Calculated properties

At the HSE06 level, VNb in Fd-3m (remark: doubtful: a missing or small moment may come from starting with too little spin, or none; without LO-TO splitting) shows a highest zone-center phonon of 234 cm-1.
According to PBEsol, hafnium(IV) sulfide in P2_1/c (remark: without LO-TO splitting) has a highest zone-center phonon of 401 cm-1. As measured, HfS2 (1T, P-3m1) has a highest zone-centre phonon of 340.2 cm⁻¹ (300 K, Raman scattering).
At the r2SCAN level, GaAl3AsSb3 in R3m (remark: without LO-TO splitting) shows a highest zone-center phonon of 357 cm-1.
According to r2SCAN, WPdNi2Ge2 in P4mm (remark: without LO-TO splitting) has a highest zone-center phonon of 284 cm-1.